| crystal | space group | system | theory | remark | result | lab value |
|---|---|---|---|---|---|---|
| tetragonal AuBr (gold(I) bromide) | P4_2/ncm | atomically thin sheet, 5-layer | PBE+D3(BJ) | - | geometric thickness (center to center of the outermost atoms) 28.85 angstrom; average interlayer distance d 6.208 angstrom | - |
| orthorhombic TiO2 (titanium dioxide) | Pnma | Er(Ti) defect, site fraction 1/8 | PET-OMat-S (machine-learned potential) | - | substitutional energy 0.93 eV | - |
| tetragonal Be2SeS | P-4m2 | - | AM05 | doubtful: it includes the strain energy of another functional's geometry | ΔE_mix vs. F-43m BeSe and F-43m BeS 14.74 meV per atom | - |
| Co2FeAl | P4/mmm | - | PBEsol | - | DOS within ~0.4 eV of E_F 0.456 states/eV per atom; spin polarization P close to the Fermi level -10.01 %; highest spin magnetic moment among all atomic sites 2.833 μB | CoFe0.5Al0.5 (Pm-3m): ordered moment 2.68 μB (film, 10 nm, for Fe, 300 K, XMCD sum rules) |
| GaAlN2 | R3m | (11-20) surface, 7.8 Å film | PBEsol | - | IP 5.67 eV | - |
| Mg2ZnCl6 | - | Se substituting for Cl (next to 1 Mg and 2 Zn) in a sheet, 1 in 18 | PBE | - | a 3.651 angstrom; lattice parameter b 19.27 angstrom; geometric thickness (center to center of the outermost atoms) 2.862 angstrom; avg. dopant–NN distance (3 neighbors) 2.540 angstrom; per-atom area change ΔA/A_0 2.302 % | - |
| monoclinic Bi2Hg3S2Cl8 | C2/m | - | rVV10 | - | cell volume per atom 27.4 Å^3/atom | volume 26.40 Å³/atom (293 K, diffraction) |
| SnCa2Ge | - | slab cut parallel to the (010) plane, thickness ≈ 9 Å, indices referred to the ordered cell, Ba substituted for the outermost Ca | optB88-vdW | - | calculated band gap E_g 0.00 eV | - |
| C15 Fe2Lu | Fd-3m | - | PBE | - | a 7.147 angstrom | a = 7.215 Å (MgCu2 type) |
| VScSi4 | - | slab cut parallel to the (110) plane, slab thickness of about 8 Å, surface indexed in the ordered cell | PBE | - | vacuum work function 3.84 eV | - |
| monoclinic SnPb4Te4S | C2/m | - | PBEsol | - | ΔE_mix vs. C2/m Pb4SnTe5 and C2/m Pb4SnS5 13.07 meV per atom | - |
| NaCl-type erbium arsenide | - | (110) surface plane, 4.0 Å thick | PBEsol | not the ground state; doubtful | vacuum work function 4.36 eV | - |
| TaW2 | Fmmm | (001) surface, 13.5 Å film | PBEsol | - | surface formation energy 3.50 J m⁻² | - |
| WMoSeTe3 | P3m1 | Br substituting for Te (site 3 of 3), 1 in 12 | PET-OMat-S (machine-learned potential) | doubtful: it includes the strain energy of another functional's geometry | substitutional energy 0.58 eV | - |
| CuAl7 | C2/m | neutral Cu-on-Al antisite (site 2 of 4), 32-atom cell, Al-rich | PBEsol | - | defect formation energy 0.05 eV | - |
| Mg2SiSe6S | R3 | sheet, 2 layers | HSE06 | doubtful: the step to a band edge, which was taken from another method's bands, may not hold here | calculated E_g (direct) 0.923 eV | - |
| Hf3ZrAu6In6 | I-42m | - | PET-MAD-S 1.6 (machine-learned potential) | - | formation enthalpy -0.32 eV per atom | - |
| B20 cobalt monosilicide | - | neutral V(Si) defect, Co-rich limit, 32-atom supercell | SevenNet-l3i5+D3(BJ) (machine-learned potential) | - | defect formation energy 0.64 eV | - |
| TiMoSi4 | F222 | (110) surface, 6.1 Å film | PBEsol | - | DOS within ~0.2 eV of E_F 0.617 states/eV per atom | - |
| Nowotny–Juza lithium zinc phosphide | - | Pb(Li) defect, site fraction 1/16 | r2SCAN | - | a 5.781 angstrom; avg. dopant–NN distance (4 neighbors) 2.728 angstrom; atomic volume change ΔΩ/Ω_0 4.164 % | - |
| monoclinic GeSi2N4 | P2_1/m | - | PBE | - | calculated largest energy gap near the Fermi level 3.496 eV; calculated occupied-unoccupied gap 3.496 eV | - |
| MgH4ZnO4 | P2/m | sheet, 1 layer | PBE+D3 | doubtful: it includes the strain energy of another functional's geometry | formation enthalpy -1.41 eV per atom | - |
| rhombohedral GaBiCS | R3m | atomically thin sheet, 2-layer | SCAN | doubtful | EA 5.93 eV | - |
| hexagonal cadmium telluride | - | (11-20) surface plane, 6.9 Å thick | PBEsol | - | mean distance to the closest neighbouring atom 2.760 angstrom; separation of the film's two opposite outermost atomic planes 4.938 angstrom; smallest interatomic separation 2.740 angstrom | - |